Calculated properties

With HSE06@PBE, we obtain for the (110) Li3Sb surface (#225) (11.5 Å film) a computed minimum direct energy gap of 1.397 eV. When Li3Sb (Fm-3m) is measured, the smallest direct gap is 3.1 eV (film, optical).
Calculations on the (010) Cd2Zn2Se3Te surface (#8) (4.2 Å film) with PBE0@PBE yield a computed minimum direct energy gap of 3.967 eV.
Calculations on the (11-20) InGaAl2P4 surface (#160) (9.8 Å film) with r2SCAN yield a computed minimum direct energy gap of 1.580 eV.
With LDA, we obtain for the (100) Bi2NbVO8 surface (#119) (11.1 Å film) a computed minimum direct energy gap of 2.572 eV.
With PBEsol, we obtain for the (100) surface of KAgTe (P4/nmm) (7.1 Å film) a computed minimum direct energy gap of 1.095 eV.
Calculations on the (11-20) α-Mg3Bi2 surface (#164) (9.4 Å film) with revPBE+D3(BJ) (remark: doubtful: the gap is so narrow that the bands may be crossed or inverted) yield a computed minimum direct energy gap of 0.079 eV.
Calculations on Bi5SbTe9 (#8) with PBE+D3(BJ) yield a computed minimum direct energy gap of 0.177 eV.
With GLLB-SC, we obtain for the (11-20) In2PAs surface (#156) (6.3 Å film) a computed minimum direct energy gap of 2.421 eV.
With LDA, we obtain for the (11-20) B2NP surface (#160) (5.8 Å film) a computed minimum direct energy gap of 1.130 eV.
Calculations on an ultrathin sheet of SnSSe (#8) (2 layers) with PBE+rVV10L yield a computed minimum direct energy gap of 0.805 eV.
Calculations on MgCO3 (Pnma) with HSE06 yield a computed minimum direct energy gap of 6.643 eV.
With r²SCAN+rVV10, we obtain for a sheet of GeBi2Te4 (R3m) (1 layer) a computed minimum direct energy gap of 0.766 eV. In the lab, bulk GeBi2Te4 (alloy, R-3m) shows a band gap of 0.18 eV (10 K, photon-energy-dependent ARPES).
With HSE06@PBE, we obtain for the (11-20) WZ GaAs surface (12.0 Å film) a computed minimum direct energy gap of 1.801 eV. Measurements on bulk GaAs (F-43m) find a band gap of 1.42 eV (300 K, bulk).
Calculations on the (11-20) surface of H2Cd2O2BrCl (P3m1) (7.4 Å film) with HSE06 yield a computed minimum direct energy gap of 4.223 eV.
Calculations on the (11-20) Zn2SSe surface (#160) (5.8 Å film) with LDA yield a computed minimum direct energy gap of 2.190 eV.
Calculations on α-Ga2O3 (#167) with HSE06@PBE yield a computed minimum direct energy gap of 4.644 eV. Experimentally, it has a smallest direct gap of 5.3 eV (α (corundum)).